Simulation summary

At the PBEsol level, an In atom occupying a Fe lattice site in Co₂FeAl in Fm-3m (1 out of 8) shows a substitutional energy of 1.14 eV.
At the HSE06 level, a N atom occupying a P lattice site (next to 1 Al and 3 Ga) in ordered Ga₀.₇₅Al₀.₂₅P in I2₁2₁2₁ (1 out of 16) shows a calculated maximum gap around the Fermi energy of 1.679 eV and a calculated electronic gap between occupied and empty levels of 1.679 eV.
At the TM level, an Al atom occupying a Ge lattice site in Sr₃Ga₃Ge₂TaO₁₄ in P321 (1 out of 4) shows a total magnetic moment per cell of 1 μ_B and a highest spin moment of any atom of 0.367 μ_B.
According to optB86b-vdW, TiW₂Mn in F-43m has a near-Fermi-level density of states (DOS, window half-width ≈ 0.2 eV) of 0.628 states/eV per atom and an average v_F of 4.580 10⁵ m/s.
According to LDA, the PdZn₃ (100) surface in I4/mmm (5.5 Å slab) (remark: doubtful: it includes the strain energy of another functional's geometry) has a surface energy of 1.62 J/m2.
At the PBEsol level, the (010) surface of La5FeAg2 in Pbam (18.3 Å film) shows a surface energy of 0.78 J/m2.
According to PBEsol, the Sc₄GeS₃ (100) surface in I4/mmm (5.2 Å slab) has a surface energy of 0.74 J/m2.
At the PBEsol level, Cu₄Si₂Se₅S in Cm shows a CBM effective mass of 0.11 mₑ.
According to BEEF-vdW, a neutral Se self-interstitial in ordered Hf₀.₂Zr₀.₈Se₂ in C2/m (30-atom supercell, elemental reference states) has an E_form of 1.10 eV.
At the r2SCAN level, Sr substituting for Ca in Ca2CuO3 in Immm (1 in 10) shows a lattice parameter along the a axis of 3.276 Å, a cell length b of 3.800 Å, a c lattice constant of 12.15 Å, a ⟨d_NN⟩ (dopant site, 7-fold coordination) of 2.530 Å and a relative variation of the volume per atom of 1.719 %.
At the PBEsol level, TaMoN in P4/nmm shows a volume of 12.1 Å³ per atom. In the lab, it shows a volume of 12.34 Å³/atom (diffraction).
At the HSE06 level, Sr6LiMgPd6 in C2/m shows a near-Fermi-level density of states (DOS, window half-width ≈ 0.4 eV) of 0.349 states/eV per atom and a mixing enthalpy with respect to Cmcm Sr₃MgPd₃ and Cmcm Sr₃LiPd₃ of -1.763 meV atom⁻¹.
According to r2SCAN+D3(BJ)-ATM, Ga₃Al₂PAs₄ in Cm has a calculated direct band gap of 1.756 eV.
At the N12 level, the LiFeN (100) surface in Pmn2₁ (7.1 Å slab) shows a magnetic moment of 0.19 μB per atom.
According to r2SCAN, Lu substituting for Mg (4-fold site) in Mg2SiO4 in Cmc21 (1 in 12) has a lattice parameter along the a axis of 2.821 Å, a cell length b of 9.527 Å, a c lattice constant of 9.433 Å, a ⟨d_NN⟩ (dopant site, 4-fold coordination) of 2.196 Å and a relative variation of the volume per atom of 4.446 %.
According to PBEsol, ZrCoSi in P2₁/m has a Debye temperature Θ_D from the average sound velocity of 485.4 K.